{"formula": "Rb4RuO4", "sg": "No. 87", "xc": "r2SCAN", "total magnetic moment per atom [μ_B/atom]": 0.00}
{"formula": "Cu2CrS4", "sg": "Imma", "xc": "r2SCAN", "total magnetic moment per atom [μ_B/atom]": 0.00}
{"formula": "TiOCl", "sg": "No. 59", "xc": "r2SCAN+U+rVV10", "total magnetic moment per atom [μ_B/atom]": 0.00}
{"formula": "PbCrNbO6", "sg": "P-31c", "xc": "r2SCAN+U", "total magnetic moment per atom [μ_B/atom]": 0.00}
{"formula": "Sr2VS4", "sg": "No. 34", "xc": "r2SCAN+rVV10", "total magnetic moment per atom [μ_B/atom]": 0.14}
{"formula": "brownmillerite-type Sr2Fe2O5", "sg": "No. 46", "xc": "r2SCAN+U", "total magnetic moment per atom [μ_B/atom]": 0.00}
{"formula": "Mn2Zr3Se8", "sg": "C2/m", "xc": "r2SCAN+rVV10", "total magnetic moment per atom [μ_B/atom]": 0.00}
{"formula": "L12 CrPd3", "sg": "No. 221", "xc": "r2SCAN", "total magnetic moment per atom [μ_B/atom]": 0.00}
{"formula": "K2LiMoCl6", "sg": "No. 166", "xc": "r2SCAN+U+rVV10", "total magnetic moment per atom [μ_B/atom]": 0.00}
{"formula": "YFeIrSi2", "sg": "No. 119", "xc": "r2SCAN", "total magnetic moment per atom [μ_B/atom]": 0.00}
{"formula": "Ba2BiTe", "sg": "No. 63", "xc": "r2SCAN+rVV10", "total magnetic moment per atom [μ_B/atom]": 0.00}
{"formula": "PuTiO5", "sg": "C2/m", "xc": "r2SCAN+U", "total magnetic moment per atom [μ_B/atom]": 0.00}
{"formula": "CoMn2Te4", "sg": "Fd-3m", "xc": "r2SCAN", "total magnetic moment per atom [μ_B/atom]": 0.74}
{"formula": "WBrCl3", "sg": "No. 2", "xc": "r2SCAN+U+rVV10", "total magnetic moment per atom [μ_B/atom]": 0.00}
{"formula": "VCoPd6", "sg": "No. 123", "xc": "r2SCAN", "total magnetic moment per atom [μ_B/atom]": 0.00}
{"formula": "Fe2NiGa", "sg": "F-43m", "observed": "saturation moment per atom = 1.222 μB (inverse Heusler, Hg2CuTi type, SQUID magnetometry)", "xc": "r2SCAN", "total magnetic moment per atom [μ_B/atom]": 1.33}
{"formula": "CaCoGa2", "sg": "No. 63", "xc": "r2SCAN", "total magnetic moment per atom [μ_B/atom]": 0.00}
{"formula": "V4Ru3Pt2", "sg": "No. 12", "xc": "r2SCAN", "total magnetic moment per atom [μ_B/atom]": 0.24}
{"formula": "V3Ir4Al8", "sg": "No. 221", "xc": "r2SCAN", "total magnetic moment per atom [μ_B/atom]": 0.50}
{"formula": "Cu3CoSe4", "sg": "No. 215", "xc": "r2SCAN", "total magnetic moment per atom [μ_B/atom]": 0.00}
{"formula": "YMn2Ga4", "sg": "No. 139", "xc": "r2SCAN", "total magnetic moment per atom [μ_B/atom]": 0.00}
{"formula": "FeNi3P2", "sg": "No. 72", "xc": "r2SCAN", "total magnetic moment per atom [μ_B/atom]": 0.00}
{"formula": "K2CaCu6O2(AsO4)4", "sg": "C2", "xc": "r2SCAN", "total magnetic moment per atom [μ_B/atom]": 0.00}
{"formula": "NaCrTiS4", "sg": "No. 8", "xc": "r2SCAN", "total magnetic moment per atom [μ_B/atom]": 0.00}